Computed values

When Sn3TeSe5 (P3m1) is calculated with PBE+D3(BJ), the formation energy is -0.3 eV/atom. When Zr2SnCaO6 (P4/mmm) is calculated with GGA-PBE, the computed minimum direct band gap is 2.638 eV. We ran SevenNet-0 (machine-learned potential) on SnCO4 (P2) and found that its bulk modulus B is 70 GPa. We ran GGA-PBEsol on NiPtFe6 (P4/mmm) (ε_biax = +2% in the (001) plane, all other strains zero) and found that its N(E) within ~0.2 eV of EF is 0.967 states/eV per atom, its spin polarization P close to the Fermi level is -64.52 % and its largest local magnetic moment (spin contribution) is 2.747 μB. We ran rSCAN on Ga2CO (R3m) (remark: doubtful: it includes the strain energy of another functional's geometry) and found that its formation energy is -0.6 eV/atom. Measurements on CrSBr (Pmmn) find an ordered moment of 3.09 μB (orthorhombic FeOCl-type, for Cr, 1.8 K, neutron powder diffraction). When CrSBr (Pmmn) is calculated with GGA-PBEsol, the largest local magnetic moment (spin contribution) is 2.741 μB. We ran PET-OMAD-S (machine-learned potential) on a two-dimensional (2D) nanosheet of NbSSe (in-plane strain: +0.5%, biaxial) and found that its strain energy is 0.533 meV/atom and its avg. in-plane σ2D (tension > 0) is 0.519 N/m. We ran r²SCAN on CdAu2SiS4 (I-42m) (P = 4 GPa) and found that its mean atomic volume is 21 Å3/atom. When AsSb3Se3Te3 (Cm) is calculated with PBE+D3(BJ), the minimum first-shell coordination distance d_min of As is 2.570 Å and the longest As bond length in the first coordination shell is 2.673 Å. We ran GGA-PBEsol on CrC (I4/mmm) (on the lattice of CrN) and found that its average nearest-neighbor distance ⟨dNN⟩ is 2.032 Å and its average distance from the C site to its 6 nearest neighbors is 2.038 Å. When CaF2 (Fm-3m) (-2% (001) biaxial strain) is calculated with PET-OMat-S (machine-learned potential), the strain energy is 6.297 meV/atom and the average in-plane stress (tensile positive) is -3.685 GPa. We ran r²SCAN on Cu4Ru (R-3m) and found that its mean atomic volume is 12 Å3/atom. We ran TPSS on SbNbO4 (P21/c) (remark: doubtful: it includes the strain energy of another functional's geometry) and found that its formation energy is -2.1 eV/atom. In the lab, GeTe (R3m) shows a density of 6.14 g/cm³ and a = 4.17, c = 10.66 Å (rhombohedral). When alpha-GeTe (R3m) is calculated with GGA-PBEsol, the ρ is 6.348 g cm⁻³, the average nearest-neighbor distance ⟨dNN⟩ is 2.830 Å, the lattice parameter a is 4.162 Å, the length of lattice vector c is 10.48 Å and the minimum Ge–neighbor distance d_min is 2.830 Å. We ran SCAN on SnCdS2 (P4mm) (remark: doubtful: it includes the strain energy of another functional's geometry) and found that its formation energy is -0.3 eV/atom. We ran LDA on ZnSiN2 (P3m1) and found that its formation energy is -1.1 eV/atom.